Computed values

When Ca3GeO (Pm-3m) at ambient pressure is measured, the volume is 21.14 Å³/atom (diffraction). Calculations on cubic antiperovskite Ca<sub>3</sub>GeO (at 4 GPa) with r2SCAN-L yield a volume of 19.6 Å3/atom. With PBEsol+DMFT, we obtain for Fe5Ir4 [I4/mmm] (+1.2% shear strain between [110] and [001]) (remark: not the ground state) a maximum dynamically screened moment of a d shell in the paramagnetic state of 1.108 μB, an instantaneous d-shell moment (maximum over sites) of 2.104 μB and a quasiparticle mass enhancement of 2.084. Calculations on intermetallic SrLi<sub>2</sub>Pt [Cmcm, #63] with r²SCAN yield a theoretical density of 5.433 g/cm³, a mean nearest-neighbour (NN) spacing of 2.754 Å, a lattice constant a of 4.227 Å, a b of 10.78 Å, a unit-cell edge length c of 7.958 Å and an average Li-site bond length (6 nearest neighbors) of 2.753 Å. With MS2, we obtain for ordered Si<sub>0.5</sub>Ge<sub>0.5</sub> [P4<sub>1</sub>22, #91] a calculated direct gap E<sub>g</sub>,dir of 0.778 eV. Calculations on C<sub>16</sub>H<sub>11</sub>ClO [P1, #1] (+2.25% uniaxial deformation along [010]) with HISS yield a calculated direct gap E<sub>g</sub>,dir of 3.419 eV and a harmonic average of the effective mass of holes over crystal directions of 3.086 mₑ. Calculations on InAl4PSb4 [I-4] with HSE yield a calculated band-gap energy of 1.78 eV. With rev-vdW-DF2, we obtain for C<sub>22</sub>H<sub>18</sub>O<sub>2</sub> [P-1, #2] (at 2 GPa) (remark: doubtful) a harmonic average of the effective mass of holes over crystal directions of 3.579 mₑ. With MS-PBEl, we obtain for hafnium oxide [Pbcn, #60] (+0.75% uniaxial deformation along [001]) an average electron effective mass of 0.99 mₑ. With r2SCAN+D3(BJ), we obtain for C<sub>6</sub>H<sub>12</sub>N<sub>2</sub>O<sub>8</sub> [P-1, #2] (at 6 GPa) a harmonic average of the effective mass of holes over crystal directions of 1.801 mₑ. With vdW-DF2, we obtain for intermetallic In<sub>2</sub>AgAu<sub>3</sub>Sn<sub>3</sub> [P3m1, #156] (remark: doubtful) an electronic DOS in a window of about ±0.2 eV centered on the Fermi energy of 0.317 states/eV per atom. Calculations on the zinc aluminum tin nitride ZnAl<sub>2</sub>SnN<sub>4</sub> [Pm, #6] with GGA-PBEsol yield an average electron effective mass of 0.17 mₑ. Calculations on C14 Laves phase Re<sub>2</sub>U (+1% uniaxial deformation along [0001]) with MACE-MPA-0 (machine-learned potential) yield an E<sub>strained</sub> − E<sub>unstrained</sub> of 1.160 meV per atom and a uniaxial stress σ (positive in tension) of 2.067 GPa. With r²SCAN, we obtain for intermetallic UAu<sub>2</sub>Sn [R-3m, #166] (+1.5% uniaxial deformation along [1-100]) an electronic DOS in a window of about ±0.4 eV centered on the Fermi energy of 0.537 states/eV per atom and a largest local magnetic moment (spin contribution) of 2.405 μB. With MACE-MPA-0 (machine-learned potential), we obtain for the magnesium iridium zinc oxide MgIrZn<sub>2</sub>O<sub>6</sub> [R3, #146] a C44 of 42.64 GPa, a Poisson's ratio (Hill) of 0.350, a longitudinal acoustic velocity (polycrystalline average) of 5.422 km s⁻¹, a transverse sound velocity v<sub>t</sub> of the polycrystalline aggregate of 2.601 km s⁻¹ and a Debye temperature from elastic wave velocities of 392.7 K. With MACE-MPA-0 (machine-learned potential), we obtain for intermetallic Pt<sub>2</sub>AgCuAl<sub>6</sub> [P3m1, #156] an incompressibility of 113 GPa. Calculations on hexagonal boron nitride (-1.2% uniaxial deformation along [1-100]) with GFN1-xTB (tight binding) yield an E<sub>strained</sub> − E<sub>unstrained</sub> of 3.244 meV per atom and a uniaxial stress σ (positive in tension) of -9.476 GPa. Calculations on the rubidium lead arsenide RbPbAs [P6<sub>3</sub>mc, #186] with DFT-LDA (remark: doubtful: it includes the strain energy of another functional's geometry) yield a heat of formation of -0.33 eV atom⁻¹. Calculations on ordered Si<sub>0.5</sub>Ge<sub>0.3</sub>Sn<sub>0.2</sub> [Cm, #8] with SevenNet-0 (machine-learned potential) yield a polycrystalline shear modulus in the Voigt-Reuss-Hill approximation of 21.09 GPa, a Young's modulus (Voigt–Reuss–Hill average) of 56.43 GPa, a Poisson's ratio (Hill) of 0.338, a Vickers hardness (empirical model) of 3.185 GPa, a longitudinal acoustic velocity (polycrystalline average) of 4.565 km s⁻¹ and a transverse sound velocity v<sub>t</sub> of the polycrystalline aggregate of 2.259 km s⁻¹. With GGA-PBEsol, we obtain for intermetallic RuPt<sub>4</sub>Zn [P4/mmm, #123] an incompressibility of 265 GPa. Calculations on ZrV<sub>2</sub>S<sub>4</sub>Te<sub>2</sub> [P-3m1, #164] with DFT-LDA (remark: doubtful: it includes the strain energy of another functional's geometry) yield a heat of formation of -1.04 eV atom⁻¹. Calculations on the barium bismuth arsenide Ba<sub>3</sub>Bi<sub>2</sub>As<sub>4</sub> [C2/c, #15] with GGA-PBEsol yield an As-site bond distance averaged over the first neighbor shell of 2.804 Å. Calculations on intermetallic TaFeGa<sub>5</sub> [P4/mmm, #123] (biaxial ε<sub>∥</sub> = -2.25%, (001) plane) with DFT-LDA yield a volume of 14.4 Å3/atom. Calculations on the barium gold vanadium selenide BaAu<sub>2</sub>VSe<sub>4</sub> [I222, #23] (spins antiparallel between neighbouring (110) planes) with r²SCAN (remark: doubtful: it includes the strain energy of another functional's geometry) yield a total energy referenced to the ferromagnetically initialised calculation of -5.80 meV per V atom. With G0W0+BSE, we obtain for Cs<sub>3</sub>H<sub>2</sub>F [P-3m1, #164] a median energy of optical excitations of 8.207 eV. As measured, MnRbPO4 (P21) has a = 8.946, b = 5.434, c = 9.102 Å (10 K, neutron powder diffraction, on the paper's own axes). Calculations on MnRbPO<sub>4</sub> [P2<sub>1</sub>, #4] with PBE+U yield a lattice constant a of 9.106 Å, a b of 5.515 Å, a unit-cell edge length c of 9.378 Å and a cell angle beta (conventional cell) of 90.50 °. Calculations on the barium palladium selenide Ba<sub>2</sub>PdSe [R-3m, #166] with DFT-LDA (remark: without LO-TO splitting) yield a maximum zone-center phonon frequency (no LO-TO splitting) of 127 1/cm. With vdW-DF-cx, we obtain for SbIr<sub>7</sub> [Fm-3m, #225] an electronic DOS in a window of about ±0.4 eV centered on the Fermi energy of 0.746 states/eV per atom. With vdW-DF-cx, we obtain for GaAlS<sub>2</sub>Se [Cmc2<sub>1</sub>, #36] ((010) biaxial strain, ε<sub>∥</sub> = +1.6%, ε<sub>⊥</sub> = 0) an average electron effective mass of 0.43 mₑ. Calculations on Co3PdTe8 [C2/m] (+1.6% uniaxial strain along [010]) with r²SCAN yield a volume of 23.9 Å3/atom. Calculations on PtPd15 [P-6m2] with DFT-LDA yield a calculated band-gap energy of 0.00 eV. With MACE-MPA-0 (machine-learned potential), we obtain for intermetallic Ti<sub>5</sub>Cu<sub>6</sub>Al [Immm, #71] a lowest ω<sub>opt</sub>(Γ) (< 0 if imaginary) of 61.97 1/cm. With r²SCAN, we obtain for TaTi<sub>3</sub>C<sub>2</sub>N<sub>2</sub> [R-3m, #166] a lattice constant a of 3.062 Å, a unit-cell edge length c of 29.93 Å, a theoretical density of 7.723 g/cm³ and a mean nearest-neighbour (NN) spacing of 2.149 Å.